[RPBE] Ca1 Hf1 Ir1 Zn1 [F-43m], (110) face, 9.4 Å thin film: density of states within about 0.2 eV of the Fermi energy = 0.898 states/eV per atom
[PBE+D3(BJ)] HfZr2Se5Te [Cm], sheet, 2 layers (remark: doubtful: the average over energy may be far from the value at the Fermi level itself, and can even change the other way): density of states within about 0.2 eV of the Fermi energy = 0.131 states/eV per atom
[LDA] Pt1 S1 Te1 [P3m1], (11-20) face, 5.8 Å thin film (remark: doubtful): density of states within about 0.2 eV of the Fermi energy = 0.293 states/eV per atom
[PBEsol] Bi2 Mg1 Ti1 Zr2 [Immm], (100) face, 8.3 Å thin film: density of states within about 0.2 eV of the Fermi energy = 0.931 states/eV per atom
[PBEsol] tetrapalladium sulfide (Pd4S) [P-42_1c], (001) face, 8.3 Å thin film: density of states within about 0.2 eV of the Fermi energy = 0.614 states/eV per atom
[PBE+D3(BJ)] Se4 Ti1 Zr1 [P2/m], ultrathin sheet, 1 ML (remark: doubtful): density of states within about 0.2 eV of the Fermi energy = 0.170 states/eV per atom
[PBE] Ni2GeSi [Pmc21], (010) surface, 17.2 Å film: density of states within about 0.2 eV of the Fermi energy = 0.440 states/eV per atom
[PBEsol] Fe2 Ni1 [I4/mmm], (110) face, 8.8 Å thin film: density of states within about 0.2 eV of the Fermi energy = 1.040 states/eV per atom, spin polarisation near the Fermi level = -55.83 %, largest on-site spin moment = 2.896 Bohr magnetons
[PBE] In3 Lu1 [Pm-3m], (111) face, 7.7 Å thin film (remark: doubtful): density of states within about 0.2 eV of the Fermi energy = 0.556 states/eV per atom
[PBEsol] FeB [Cmcm]: density of states within about 0.2 eV of the Fermi energy = 0.786 states/eV per atom, mean magnitude of the group velocity on the Fermi surface = 2.610 10⁵ m/s, spin polarisation near the Fermi level = -50.45 %, largest on-site spin moment = 1.211 Bohr magnetons [expt.: FeB (Pnma): ordered moment 1.1 μB (for Fe, 4 K, magnetisation)]
[rVV10] Pt3 Ti1, (111) surface slab, approximately 9 Å thick, with Ni on the outermost Pt sites: density of states within about 0.2 eV of the Fermi energy = 0.662 states/eV per atom
[LDA] fluorite-type cobalt disilicide, (110) face, 9.4 Å thin film: density of states within about 0.2 eV of the Fermi energy = 0.555 states/eV per atom
[PBEsol] Al1 As1 Ga1 N1 [R3m]: density of states within about 0.2 eV of the Fermi energy = 0.150 states/eV per atom, mean magnitude of the group velocity on the Fermi surface = 4.078 10⁵ m/s
[LDA] Ca1 Hf1 Pt2 [Amm2], (010) face, 8.5 Å thin film: density of states within about 0.2 eV of the Fermi energy = 0.650 states/eV per atom
[PBE] Pd3Ag [I4/mmm], (100) surface, 7.8 Å film (remark: doubtful): density of states within about 0.2 eV of the Fermi energy = 1.196 states/eV per atom
[PBEsol] Ce1 Sn3, (111) surface slab, approximately 8 Å thick, with Y on the outermost Ce sites: density of states within about 0.2 eV of the Fermi energy = 0.984 states/eV per atom, spin polarisation near the Fermi level = 54.25 %, largest on-site spin moment = 0.708 Bohr magnetons
[PBEsol] Al1 C2 Nb4 Ti1 [P-6m2], (11-20) face, 4.6 Å thin film: density of states within about 0.2 eV of the Fermi energy = 0.844 states/eV per atom
[LDA (VWN)] Ta [Im-3m], (001) surface, 11.5 Å film: density of states within about 0.2 eV of the Fermi energy = 1.087 states/eV per atom
[rVV10] Ru2 Ta1 Ti1 [P4/mmm], (110) face, 8.7 Å thin film (remark: doubtful): density of states within about 0.2 eV of the Fermi energy = 0.740 states/eV per atom
[r2SCAN] C5 W6 [C2/m], (110) face, 8.7 Å thin film: density of states within about 0.2 eV of the Fermi energy = 0.325 states/eV per atom
[LDA] C54 titanium disilicide [Fddd]: density of states within about 0.2 eV of the Fermi energy = 0.356 states/eV per atom
[PBE] Gd1 Sc1 Si2 [Amm2], (010) face, 8.3 Å thin film: density of states within about 0.2 eV of the Fermi energy = 0.956 states/eV per atom, spin polarisation near the Fermi level = -21.01 %, largest on-site spin moment = 7.036 Bohr magnetons
[vdW-DF2] hafnium mononitride (HfN) [P6_3/mmc]: density of states within about 0.2 eV of the Fermi energy = 0.267 states/eV per atom
[PBEsol] ZrNbCN [P3m1], (11-20) surface, 4.7 Å film: density of states within about 0.2 eV of the Fermi energy = 0.744 states/eV per atom
[LDA] C4 Ru1 Sc3 [Immm], (100) face, 8.2 Å thin film: density of states within about 0.2 eV of the Fermi energy = 0.601 states/eV per atom
[PBE+D3(BJ)] Bi1 Mg3 [Pm-3m], (111) face, 10.5 Å thin film (remark: doubtful): density of states within about 0.2 eV of the Fermi energy = 0.448 states/eV per atom
[PBEsol] TaC, (001) film, about 11 Å thick, with V for the outermost Ta: density of states within about 0.2 eV of the Fermi energy = 0.455 states/eV per atom
[PBE] TiTaAl6 [C2/m], (010) surface, 7.6 Å film: density of states within about 0.2 eV of the Fermi energy = 0.624 states/eV per atom
[rev-vdW-DF2] Y2BiO2 [I4/mmm], (100) surface, 9.7 Å film: density of states within about 0.2 eV of the Fermi energy = 0.203 states/eV per atom
[PBE] palladium (Pd), (001) face, 13.8 Å thin film: density of states within about 0.2 eV of the Fermi energy = 2.252 states/eV per atom
[r2SCAN+rVV10] Mo1 S1 Te1 [P3m1], ultrathin sheet, 4L (remark: doubtful): density of states within about 0.2 eV of the Fermi energy = 0.080 states/eV per atom
[PBEsol] Li1 Mn1 Pd2 [Fm-3m], (110) face, 8.5 Å thin film (remark: doubtful): density of states within about 0.2 eV of the Fermi energy = 0.374 states/eV per atom